DFT results

compound & symmetry & system & method & remark & electron affinity [eV] & measured \\
\hline
trigonal Sn$_2$GeSeTe$_2$ & P3m1 & (11$\bar{2}$0) surface plane, 6.5-Å-thick slab & HSEsol & - & 4.15 & - \\
cubic Na$_2$S & - & (110) surface plane, 11.6-Å-thick slab & HSE06@PBE & - & 2.20 & - \\
orthorhombic Li$_2$GeO$_3$ & Cmc2$_1$ & (110) surface plane, 9.5-Å-thick slab & RPBE & - & 2.00 & - \\
rhombohedral RbCsI$_2$ & R$\bar{3}$m & (11$\bar{2}$0) surface plane, 13.5-Å-thick slab & HSE06@PBE & - & 1.58 & - \\
MoAsF & R3m & sheet, 3 layers & DFT (PBE) & doubtful & 5.39 & - \\
trigonal ZnMg$_2$O$_3$ & P$\bar{3}$m1 & (11$\bar{2}$0) surface plane, 4.5-Å-thick slab & DFT (PBEsol) & - & 3.83 & - \\
tetragonal LaSH & P4/nmm & (100) surface plane, 16.3-Å-thick slab & r²SCAN+SOC & - & 3.01 & - \\
Li2Zn2PAs & R3m & (11-20) surface, 6.2 Å film & DFT (PBE) & - & 3.47 & - \\
PbCdSeTe & R3m & (11-20) surface, 6.4 Å film & rev-vdW-DF2 & - & 3.37 & - \\
Tl2CdSnTe4 & I-42m & (100) surface, 4.3 Å film & r²SCAN+rVV10 & - & 4.53 & - \\
beta-PbO & Pbcm & sheet, 1 layer & rVV10 & - & 2.35 & - \\
In2SeS & Cm & sheet, 3 layers & HSE06@PBE & - & 3.69 & - \\
V$_2$O$_5$ & - & slab model of the (010) surface, thickness: approx. 12 Å & r²SCAN+rVV10 & - & 5.45 & - \\
CaF$_2$ & - & slab model of the (111) surface, ca. 9 Å thick, outermost fluorine exchanged for bromine & MS2 & - & 3.12 & - \\
tetragonal Pb$_2$SSe & P4mm & (110) surface plane, 18.4-Å-thick slab & LAK & - & 3.13 & - \\
monoclinic Sn$_2$SSe$_3$ & Pm & two-dimensional structure, 1-layer slab & PBEsol+D3(BJ) & doubtful & 5.34 & - \\
GaAlO3 & R3c & (11-20) surface, 4.9 Å film & PBEsol+D3(BJ) & - & 4.79 & - \\
beta-NaFeO2-type ZnGeN$_2$ & - & (010) surface plane, 9.7-Å-thick slab & DFT (PBE) & - & 4.46 & - \\
zinc-blende ZnS & F-43m & (110) surface, 7.6 Å film & DFT (r2SCAN) & - & 3.30 & electron affinity 3.8 eV ((110) face, photoemission ionisation energy minus band gap) \\
trigonal AlGa$_3$N$_4$ & P3m1 & (11$\bar{2}$0) surface plane, 7.9-Å-thick slab & DFT (LDA) & - & 4.18 & - \\
quartz (SiO$_2$) & P3$_2$21 & (0001) surface plane, 9.1-Å-thick slab & DFT (PBEsol) & - & 4.69 & SiO2 (amorphous): electron affinity 0.9 eV (300 K, approximate) \\
wurtzite InP & P6$_3$mc & (10$\bar{1}$0) surface plane, 14.6-Å-thick slab & DFT (PBE) & - & 4.29 & InP (F-43m): electron affinity 4.4 eV (approximate value) \\
tetragonal GdNaO$_2$ & I4$_1$/amd & (001) surface plane, 5.3-Å-thick slab & DFT (PBE) & - & 1.62 & - \\
BeSiP$_2$ & - & slab model of the (11$\bar{2}$0) surface, roughly 11 angstroms thick, using the ordered phase's crystallographic axes & HSE03 & - & 4.97 & - \\
trigonal MgCdSSe & P3m1 & (11$\bar{2}$0) surface plane, 4.2-Å-thick slab & DFT (PBE) & - & 3.45 & - \\
In3Al2P3As2 & R3m & (11-20) surface, 6.2 Å film & DFT (PBE) & - & 4.67 & - \\
tetragonal Zn$_2$Mg$_3$O$_5$ & I4/mmm & (110) surface plane, 8.5-Å-thick slab & DFT (PBE) & - & 2.69 & - \\
tetragonal Pb$_3$CdO$_4$ & P4mm & two-dimensional structure, 1-layer slab & PBE0@PBE & doubtful & 2.07 & - \\
orthorhombic PtCs$_2$H$_3$F$_3$ & Fmm2 & (110) surface plane, 12.4-Å-thick slab & DFT (LDA) & - & 3.33 & - \\
ScN & - & slab model of the (001) surface, ca. 14 Å thick, outermost scandium exchanged for aluminum & DFT (PBE) & - & 5.06 & - \\
rock-salt BaTe & Fm-3m & (110) surface, 9.8 Å film & DFT (PBEsol) & - & 2.58 & BaTe (cubic, Fm-3m): electron affinity 1.43 eV (298 K) \\
AlGaAs2 & Cm & (010) surface, 6.0 Å film & DFT (r2SCAN) & - & 4.46 & - \\